{"compound": "CsRbTeBr6", "space_group": "F-43m", "method": "DFT (PBEsol)", "aggregate compressional wave velocity VP [km/s]": 2.289, "aggregate shear-wave velocity VS [km/s]": 1.278, "ΘD (elastic) [K]": 129.3}
{"compound": "cubic ordered ZnSe₀.₂₅S₀.₇₅", "space_group": "No. 215", "method": "DFT (PBEsol)", "aggregate compressional wave velocity VP [km/s]": 5.138, "aggregate shear-wave velocity VS [km/s]": 2.709, "ΘD (elastic) [K]": 332.2}
{"compound": "trigonal SiGe₅C₆", "space_group": "No. 157", "method": "DFT (PBEsol)", "aggregate compressional wave velocity VP [km/s]": 8.174, "aggregate shear-wave velocity VS [km/s]": 5.098, "ΘD (elastic) [K]": 731.0}
{"compound": "L12 Fe₃Ni", "space_group": "No. 221", "method": "DFT (PBEsol)", "aggregate compressional wave velocity VP [km/s]": 5.943, "aggregate shear-wave velocity VS [km/s]": 3.391, "ΘD (elastic) [K]": 512.2}
{"compound": "cubic ZnTe", "space_group": "No. 216", "method": "DFT (PBEsol)", "aggregate compressional wave velocity VP [km/s]": 3.821, "aggregate shear-wave velocity VS [km/s]": 2.053, "ΘD (elastic) [K]": 224.9, "experiment": "longitudinal speed of sound = 3.8 km/s (298 K), Debye temperature = 225 K (cubic, single crystal)"}
{"compound": "monoclinic Ga₄TeSeS₂", "space_group": "No. 6", "method": "DFT (PBE)", "aggregate compressional wave velocity VP [km/s]": 3.540, "aggregate shear-wave velocity VS [km/s]": 1.903, "ΘD (elastic) [K]": 210.6}
{"compound": "B1 PbS", "method": "DFT (PBEsol)", "aggregate compressional wave velocity VP [km/s]": 3.728, "aggregate shear-wave velocity VS [km/s]": 2.116, "ΘD (elastic) [K]": 236.3, "experiment": "longitudinal speed of sound = 3460 m/s, or 3.46 km/s (NaCl type), transverse speed of sound = 2.049 km/s (295 K, Voigt-Reuss-Hill average of measured elastic constants), Debye temperature = 225 K (cubic NaCl, calorimetric, three-dimensional Debye fit, 50 K to room temperature)"}
{"compound": "cubic VAg₃", "space_group": "No. 221", "method": "MACE-MPA-0 (machine-learned potential)", "aggregate compressional wave velocity VP [km/s]": 3.416, "aggregate shear-wave velocity VS [km/s]": 1.582, "ΘD (elastic) [K]": 203.7}
{"compound": "Al4AsP3", "space_group": "P-43m", "method": "PET-OMat-S (machine-learned potential)", "aggregate compressional wave velocity VP [km/s]": 7.220, "aggregate shear-wave velocity VS [km/s]": 4.111, "ΘD (elastic) [K]": 489.2}
{"compound": "Ni", "space_group": "Fm-3m", "method": "MEAM (force field)", "aggregate compressional wave velocity VP [km/s]": 5.913, "aggregate shear-wave velocity VS [km/s]": 3.229, "ΘD (elastic) [K]": 483.4, "experiment": "longitudinal speed of sound = 5.6 km/s (approximate), transverse speed of sound = 3 km/s (polycrystal, 295 K), Debye temperature = 375 K (coarse-grained)"}
{"compound": "rocksalt MgO", "method": "PET-MAD-S 1.6 (machine-learned potential)", "aggregate compressional wave velocity VP [km/s]": 9.784, "aggregate shear-wave velocity VS [km/s]": 6.164, "ΘD (elastic) [K]": 961.2, "experiment": "longitudinal speed of sound = 9.661 km/s (periclase, polycrystal, 298 K, ultrasonic interferometry), transverse speed of sound = 6.01 km/s (periclase), Debye temperature = 946 K (periclase, single crystal)"}
{"compound": "orthorhombic ordered Ge₀.₇Sn₀.₂Si₀.₁", "space_group": "No. 44", "method": "GFN1-xTB (tight binding)", "aggregate compressional wave velocity VP [km/s]": 4.697, "aggregate shear-wave velocity VS [km/s]": 2.494, "ΘD (elastic) [K]": 282.3}
{"compound": "rhombohedral Mg₂SiGeO₆", "space_group": "No. 146", "method": "DFT (PBE)", "aggregate compressional wave velocity VP [km/s]": 8.616, "aggregate shear-wave velocity VS [km/s]": 4.958, "ΘD (elastic) [K]": 772.7}
{"compound": "rocksalt InN", "space_group": "No. 225", "method": "LAK", "aggregate compressional wave velocity VP [km/s]": 5.999, "aggregate shear-wave velocity VS [km/s]": 3.438, "ΘD (elastic) [K]": 483.1, "experiment": "InN (P63mc): Debye temperature = 660 K (calorimetric, fit over narrow temperature range, heat capacity Debye fit)"}
{"compound": "3C-GaP", "method": "DFT (PBEsol)", "aggregate compressional wave velocity VP [km/s]": 6.127, "aggregate shear-wave velocity VS [km/s]": 3.587, "ΘD (elastic) [K]": 435.6, "experiment": "longitudinal speed of sound = 6.32 km/s (298 K), transverse speed of sound = 3.75 km/s, Debye temperature = 436 K (calorimetric, low-temperature limit)"}
{"compound": "monoclinic BeZnGe₂As₂P₂", "space_group": "No. 5", "method": "DFT (PBEsol)", "aggregate compressional wave velocity VP [km/s]": 5.704, "aggregate shear-wave velocity VS [km/s]": 3.354, "ΘD (elastic) [K]": 409.4}
{"compound": "zinc-blende InP", "space_group": "F-43m", "method": "PET-OMat-S (machine-learned potential)", "aggregate compressional wave velocity VP [km/s]": 4.660, "aggregate shear-wave velocity VS [km/s]": 2.593, "ΘD (elastic) [K]": 288.5, "experiment": "longitudinal speed of sound = 5.16 km/s, transverse speed of sound = 3.1 km/s (zincblende, 300 K), Debye temperature = 321 K (zincblende, 300 K)"}
{"compound": "tetragonal CdMg₂ZnSe₄", "space_group": "No. 111", "method": "DFT (PBE)", "aggregate compressional wave velocity VP [km/s]": 4.129, "aggregate shear-wave velocity VS [km/s]": 2.064, "ΘD (elastic) [K]": 230.6}
{"compound": "antiperovskite Ca3PbO", "space_group": "Pm-3m", "method": "DFT-LDA", "remark": "doubtful", "aggregate compressional wave velocity VP [km/s]": 5.022, "aggregate shear-wave velocity VS [km/s]": 3.123, "ΘD (elastic) [K]": 369.9}
{"compound": "c-Si", "method": "DFT (PBE)", "aggregate compressional wave velocity VP [km/s]": 8.686, "aggregate shear-wave velocity VS [km/s]": 5.228, "ΘD (elastic) [K]": 628.7, "experiment": "longitudinal speed of sound = 8.43 km/s (approximate), transverse speed of sound = 5.34 km/s, Debye temperature = 640 K"}
{"compound": "monoclinic Al₄In₂PAs₅", "space_group": "No. 6", "method": "PET-MAD-S 1.6 (machine-learned potential)", "aggregate compressional wave velocity VP [km/s]": 5.123, "aggregate shear-wave velocity VS [km/s]": 2.863, "ΘD (elastic) [K]": 328.0}
{"compound": "α-Al", "method": "PET-OMat-S (machine-learned potential)", "aggregate compressional wave velocity VP [km/s]": 6.408, "aggregate shear-wave velocity VS [km/s]": 3.140, "ΘD (elastic) [K]": 413.1, "experiment": "longitudinal speed of sound = 6.35 km/s (commercial purity 1100-O), transverse speed of sound = 3.04 km/s (298 K), Debye temperature = 395 K (fcc)"}
{"compound": "triclinic Ga₂Al₄P₂SbAs₃", "space_group": "No. 1", "method": "MACE-MPA-0+D3(BJ) (machine-learned potential)", "aggregate compressional wave velocity VP [km/s]": 5.736, "aggregate shear-wave velocity VS [km/s]": 3.016, "ΘD (elastic) [K]": 354.9}
{"compound": "rocksalt CdSe", "method": "DFT (PBEsol)", "aggregate compressional wave velocity VP [km/s]": 4.067, "aggregate shear-wave velocity VS [km/s]": 2.155, "ΘD (elastic) [K]": 254.2, "experiment": "CdSe (P63mc): longitudinal speed of sound = 3.68 km/s (polycrystal, 295 K, ultrasonic pulse-echo), transverse speed of sound = 1.54 km/s (single crystal, 300 K, piezoelectrically active shear mode), Debye temperature = 181 K"}